Computed values

DFT (PBEsol) predicts that N₈O₆ScSi₆Y₃ (Cm, No. 8) (-1% uniaxial strain along [100]) has a lattice constant a of 10.52 Å, a lattice constant b of 10.73 Å, a lattice constant c of 4.854 Å, a density of 4.170 g/cm³, a mean distance to the nearest neighbour of 1.781 Å and a shortest distance from Y to its first shell of neighbours of 2.321 Å. DFT-LDA gives TiWZn₆ (P4/mmm, No. 123) a lattice constant a of 3.762 Å, a lattice constant c of 7.598 Å, a density of 9.635 g/cm³ and a mean distance to the nearest neighbour of 2.660 Å. Measurements on LaO3Sc (Pnma) find a = 5.794, b = 8.095, c = 5.678 Å (295 K, on the paper's own axes) and a density of 5.786 g/cm³ (perovskite, from unit-cell volume). DFT (PBEsol) gives orthorhombic LaO₃Sc a lattice constant a of 5.764 Å, a lattice constant b of 8.039 Å, a lattice constant c of 5.639 Å, a density of 5.894 g/cm³, a mean distance to the nearest neighbour of 2.144 Å and a shortest distance from La to its first shell of neighbours of 2.367 Å. Experiment gives unstrained SiTh (Pnma) a density of 9.03 g/cm³. DFT (PBEsol) predicts that SiTh (P6₃/mmc, No. 194) (-3% uniaxial strain along [0001]) has a lattice constant a of 5.052 Å, a lattice constant c of 5.767 Å, a density of 6.776 g/cm³, a mean distance to the nearest neighbour of 2.884 Å, a shortest distance from Th to its first shell of neighbours of 2.884 Å and a longest distance from Th to its first shell of neighbours of 2.917 Å. When AuGaLi2 (F-43m) at ambient pressure is measured, a = 6.188 Å (diffraction). r2SCAN meta-GGA gives AuGaLi₂ (F4̄3m, No. 216) (at 5 GPa) a lattice constant a of 6.046 Å, a density of 8.433 g/cm³, a mean distance to the nearest neighbour of 2.618 Å, a shortest distance from Ga to its first shell of neighbours of 2.618 Å, a longest distance from Ga to its first shell of neighbours of 2.618 Å and a change in volume of -6.005 %. DFT (PBEsol) gives WMoO6 (Pmm2) a lattice constant a of 3.757 Å, a lattice constant b of 7.471 Å, a lattice constant c of 3.954 Å, a density of 5.623 g/cm³ and a mean distance to the nearest neighbour of 1.812 Å. DFT (PBE) predicts that Hg₄SeTe₃ (R3m, No. 160) (+0.5% uniaxial strain along [0001]) has a lattice constant a of 4.641 Å, a lattice constant c of 45.69 Å, a density of 7.388 g/cm³, a mean distance to the nearest neighbour of 2.821 Å, a shortest distance from Te to its first shell of neighbours of 2.869 Å and a longest distance from Te to its first shell of neighbours of 2.898 Å. DFT (PBE) gives Co₈P₅Pr (Pmmn, No. 59) a lattice constant a of 3.554 Å, a lattice constant b of 10.44 Å and a lattice constant c of 9.241 Å. PBE+U predicts that KGdGeS4 (P21) has a lattice constant a of 6.600 Å, a lattice constant b of 6.758 Å, a lattice constant c of 8.778 Å and a β of the conventional cell of 107.2 °. DFT (PBEsol) predicts that LaO₃Y (P3m1, No. 156) (at 5 GPa) has a lattice constant a of 3.753 Å, a lattice constant c of 5.781 Å, a density of 6.494 g/cm³, a mean distance to the nearest neighbour of 2.288 Å, a shortest distance from Y to its first shell of neighbours of 2.184 Å and a longest distance from Y to its first shell of neighbours of 2.213 Å. r²SCAN+rVV10 gives Mo₃Se₄Te₄V (Cm, No. 8) (+1% uniaxial strain along [100]) a lattice constant a of 27.91 Å, a lattice constant b of 3.432 Å, a lattice constant c of 5.954 Å, a density of 6.929 g/cm³, a mean distance to the nearest neighbour of 2.582 Å and a shortest distance from Se to its first shell of neighbours of 2.493 Å. DFT (PBE) predicts that BaHf₂O₆Sr (P4/mmm, No. 123) (+2% uniaxial strain along [010]) has a lattice constant a of 4.198 Å, a lattice constant c of 8.314 Å, a density of 7.686 g/cm³, a mean distance to the nearest neighbour of 2.249 Å, a shortest distance from Hf to its first shell of neighbours of 2.050 Å and a longest distance from Hf to its first shell of neighbours of 2.107 Å. DFT (PBEsol) gives AgAu₂Co (C2/m, No. 12) (+1.6% uniaxial strain along [100]) a lattice constant a of 9.274 Å, a lattice constant b of 2.766 Å, a lattice constant c of 4.946 Å, a density of 14.99 g/cm³, a mean distance to the nearest neighbour of 2.700 Å and a shortest distance from Co to its first shell of neighbours of 2.679 Å. DFT (PBE) gives AlAsGaSb (P3m1, No. 156) a lattice constant a of 4.232 Å, a lattice constant c of 6.967 Å, a density of 4.509 g/cm³, a mean distance to the nearest neighbour of 2.549 Å, a shortest distance from As to its first shell of neighbours of 2.496 Å and a longest distance from As to its first shell of neighbours of 2.566 Å. PBE+U gives C₂CaCoO₆ (R3̄, No. 148) a lattice constant a of 4.871 Å and a lattice constant c of 16.14 Å. DFT (PBEsol) gives Al3PAs2 (Cmc21) (+1.5% uniaxial strain along [010]) a lattice constant a of 11.80 Å, a lattice constant b of 6.953 Å, a lattice constant c of 6.480 Å, a density of 3.269 g/cm³, a mean distance to the nearest neighbour of 2.403 Å and a shortest distance from P to its first shell of neighbours of 2.374 Å. In the lab, O6V2W (P42/mnm) shows a = 4.629, c = 8.912 Å (trirutile, X-ray powder diffraction). PBE+U predicts that inverse trirutile O₆V₂W has a lattice constant a of 4.690 Å and a lattice constant c of 9.214 Å. DFT (PBEsol) gives HfO₈Ti₃ (C2/m, No. 12) (-3% uniaxial strain along [010]) a lattice constant a of 9.359 Å, a lattice constant b of 5.847 Å, a lattice constant c of 4.703 Å, a density of 5.808 g/cm³, a mean distance to the nearest neighbour of 1.938 Å and a shortest distance from Hf to its first shell of neighbours of 2.036 Å. r2SCAN meta-GGA predicts that Br₅ClTl₆ (C2/m, No. 12) has a lattice constant a of 11.25 Å, a lattice constant b of 7.944 Å, a lattice constant c of 8.865 Å, a density of 7.340 g/cm³, a mean distance to the nearest neighbour of 3.403 Å and a β of the conventional cell of 108.5 °. Experimentally, NbS (P63/mmc) has a = 3.32, c = 6.46 Å (NiAs type). r2SCAN meta-GGA gives NiAs-type NbS (P63/mmc) a lattice constant a of 3.295 Å, a lattice constant c of 6.626 Å, a density of 6.660 g/cm³ and a mean distance to the nearest neighbour of 2.523 Å. PBE+D3(BJ) predicts that PtS₄Sn (C2/m, No. 12) (+1.5% uniaxial strain along [001]) has a lattice constant a of 12.92 Å, a lattice constant b of 3.596 Å, a lattice constant c of 12.63 Å, a density of 5.848 g/cm³, a mean distance to the nearest neighbour of 2.455 Å and a shortest distance from Sn to its first shell of neighbours of 2.566 Å. Experimentally, AlRu (Pm-3m) has a = 2.992 Å (quoted from Fleischer et al.) and a density of 7.87 g/cm³ (CsCl type (B2), theoretical density). DFT (PBE) predicts that B2 AlRu has a lattice constant a of 3.003 Å, a density of 7.849 g/cm³, a mean distance to the nearest neighbour of 2.601 Å, a shortest distance from Al to its first shell of neighbours of 2.601 Å and a longest distance from Al to its first shell of neighbours of 2.601 Å. DFT (PBE) gives AgAl₃ (C2/m, No. 12) (started as P-1) a lattice constant a of 18.87 Å, a lattice constant b of 2.882 Å, a lattice constant c of 4.957 Å, a density of 4.668 g/cm³, a mean distance to the nearest neighbour of 2.841 Å and a β of the conventional cell of 94.76 °. DFT (PBEsol) predicts that Cr₂FeNRu (P4/mmm, No. 123) (at 1.5 GPa) has a lattice constant a of 3.759 Å, a lattice constant c of 3.663 Å, a density of 8.820 g/cm³, a mean distance to the nearest neighbour of 2.009 Å, a shortest distance from N to its first shell of neighbours of 1.832 Å and a longest distance from N to its first shell of neighbours of 1.879 Å.